DFT results

crystal; symmetry; method; calculated bandgap energy [eV]; experiment
BeHg₃Te₄; P4̄3m, #215; r2SCAN+rVV10; 0.5; -
Tl2CdGeTe4; I-42m; hybrid DFT (HSE06); 0.7; -
K₂Mg(CO₃)₂ (potassium magnesium carbonate); R3̄m, #166; hybrid DFT (HSE06); 6.2; -
scheelite-type CaMoO4; I41/a; hybrid DFT (HSE06); 4.9; band gap 3.87 eV (powder, optical band gap)